Calculated properties

When ordered RbSnP0.5Sb0.5 (P3m1, no. 156) is calculated with MACE-MPA-0 (machine-learned potential) (remark: without LO-TO splitting), the ω_max(Γ) is 240 cm^-1.
When B2 VRu (-3% biaxial strain in the (111) plane, other dimensions held) is calculated with SCAN+rVV10, the electronic DOS in a window of about ±0.2 eV centered on the Fermi energy is 1.298 states/eV per atom, the mean carrier speed at the Fermi energy is 3.625 10⁵ m/s, the elastic strain energy is 50.73 meV atom⁻¹ and the average of the two in-plane principal stresses (tension taken as positive) is -22.92 GPa.
When Ni4TeS3 (Pm) is calculated with r²SCAN (remark: doubtful: it includes the strain energy of another functional's geometry), the enthalpy of formation is -0.36 eV/atom.
When Ta3CrMo2Co3Pt3 (P-1, no. 2) is calculated with HSE (remark: doubtful: it relaxed to a cell whose proportions differ from the given one's by over 8%), the mean atomic volume is 14.9 Å³/atom.
When Ag3AuSe2 (R-3c) is calculated with GGA-PBEsol, the theoretical band gap is 0.00 eV. Experimentally, Ag3AuSe2 (I4132) has a band gap of 0.9 eV (powder, diffuse reflectance).
When Ba2HfTaO6 (Fm-3m, no. 225) is calculated with LDA, the mean atomic volume is 13.5 Å³/atom.
When RbK2TlI4 (P2/m) is calculated with GGA-PBEsol, the theoretical lowest direct bandgap is 3.376 eV.
We ran GGA-PBEsol on YSH (P6_3/mmc, no. 194) (+2% biaxial strain in the (11-20) plane) and found that its mean atomic volume is 15.0 Å³/atom.
When ZrRuRh2B (P4/mmm, no. 123) is calculated with GGA-PBEsol, the electronic DOS in a window of about ±0.2 eV centered on the Fermi energy is 0.585 states/eV per atom, the isotropic shear modulus μ (Hill approximation) is 123.6 GPa, the modulus of elasticity (Hill average) is 317.8 GPa, the elastic stiffness c11 is 475.6 GPa, the elastic stiffness c12 is 127.9 GPa and the elastic stiffness c13 is 136.3 GPa.
When Ca2ZnO3 (P2_1/m, no. 11) is calculated with GGA-PBEsol, the enthalpy of formation is -2.44 eV/atom.
When MgYAu2Cd2 (P-3m1, no. 164) (+0.5% biaxial strain in the (0001) plane) is calculated with r²SCAN+rVV10, the electronic DOS in a window of about ±0.2 eV centered on the Fermi energy is 0.446 states/eV per atom, the elastic strain energy is 0.682 meV atom⁻¹ and the average of the two in-plane principal stresses (tension taken as positive) is 1.026 GPa.
When BaCuGe2 (R-3m, no. 166) is calculated with AM05, the enthalpy of formation is -0.37 eV/atom.